Simulation summary

| formula | symmetry | system | theory | remark | top optical phonon [cm-1] | experimental value |
|---|---|---|---|---|---|---|
| copper(I) dicyanamide | No. 63 | +2% biaxial strain in the (001) plane | rVV10 | without LO-TO splitting | 2320 | unstrained CuC2N3 (Cmcm): highest zone-centre phonon 2294 cm⁻¹ (powder, Raman and infrared spectroscopy) |
| KNaCdS2 | No. 13 | on the lattice of KAgCdS2 | r²SCAN | without LO-TO splitting | 414 | - |